DFT results

LAK gives Hf2S3Se [Imm2] a calculated minimum direct energy gap of 0.740 eV.

DFT (PBE) predicts that LaScBiAlO$_6$ [R3, No. 146] has a calculated band gap of 2.5 eV.

PET-OMat-S (machine-learned potential) predicts that RhAl$_3$ [Pm-3m, No. 221] (-2% [111] uniaxial strain) has a strain-induced change in total energy of 2.650 meV per atom and a uniaxial stress (tension positive) of -3.067 GPa.

WC gives ordered Mg$_{0.5}$Cd$_{0.25}$Zn$_{0.25}$O [R3m, No. 160] a ΔH$_f$ of -2.1 eV per atom.

TPSS predicts that fcc Ir [Fm-3m] has a mean density of states in a window of roughly ±0.2 eV centred on E$_F$ of 0.946 states/eV per atom, a mean magnitude of the group velocity on the Fermi surface of 7.677 10⁵ m/s, a Voigt–Reuss–Hill shear modulus of 235.4 GPa, a Young's modulus (Voigt–Reuss–Hill average) of 582.4 GPa, an elastic tensor component C$_{11}$ of 616.4 GPa and an elastic tensor component C$_{12}$ of 244.7 GPa. In the lab, it shows a shear modulus of 210 GPa (fcc, 293 K), a Young's modulus of 530 GPa, a C11 of 580 GPa (single crystal, 300 K) and a C12 of 242 GPa (single crystal, 300 K).

PET-OMat-S (machine-learned potential) predicts that La2RuAlO6 [I4/m] has a volume of 12 Å³ per atom.

PET-OMat-S (machine-learned potential) predicts that Hf$_3$ZrCN$_3$ [R3m, No. 160] has a Voigt–Reuss–Hill shear modulus of 146.8 GPa, a Young's modulus (Voigt–Reuss–Hill average) of 365.2 GPa, an elastic tensor component C$_{11}$ of 430.6 GPa, an elastic tensor component C$_{12}$ of 135.5 GPa, an elastic tensor component C$_{13}$ of 152.2 GPa and an elastic tensor component C$_{33}$ of 398.6 GPa.

PBEsol+D3(BJ) predicts that ordered In$_{0.75}$Al$_{0.25}$N [Pm, No. 6] (+3% biaxial strain parallel to (001)) (remark: doubtful: the gap is so narrow that the bands may be inverted) has a direction-averaged hole mass m$_h$ (harmonic mean) of 0.141 m₀.

WC predicts that zinc-blende ZnSe [F-43m] (-1% biaxial strain in the (111) plane) has a calculated minimum direct energy gap of 1.202 eV. Experiment gives unstrained ZnSe (F-43m) a band gap of 2.7 eV (bulk).

PET-OMat-S (machine-learned potential) gives PbSrHf$_2$O$_6$ [P4/mmm, No. 123] (at 3 GPa) an elastic tensor component C$_{44}$ of 76.83 GPa.

PBE+U gives Sr$_4$Fe$_2$O$_7$ [Cmce, No. 64] a magnetic moment per atom of 0.0 μB/atom.

DFT (PBEsol) gives CoPd3Cu2Sn6 [P-3m1] (-3% uniaxial strain along [0001]) a strain-induced change in total energy of 7.247 meV per atom and a uniaxial stress (tension positive) of -4.593 GPa.

r2SCAN meta-GGA gives V$_4$Co$_3$Ni$_5$Sn$_4$ [P-43m, No. 215] (remark: doubtful: it includes the strain energy of another functional's geometry) a ΔH$_f$ of -0.1 eV per atom.

DFT (PBEsol) gives As [Pm-3m, No. 221] a volume of 20 Å³ per atom. Experimentally, As (R-3m) has a volume of 21.33 Å³/atom (78 K, diffraction).

MACE-MPA-0 (machine-learned potential) gives ordered Ge$_{0.5}$Si$_{0.5}$O$_2$ [Pmn2$_1$, No. 31] (+0.8% biaxial strain parallel to (001)) a strain-induced change in total energy of 1.659 meV per atom and a mean in-plane stress σ$_∥$ (positive = tensile) of 3.719 GPa.

SevenNet-l3i5 (machine-learned potential) gives Li$_2$P$_3$ [C2/m, No. 12] a volume of 19 Å³ per atom.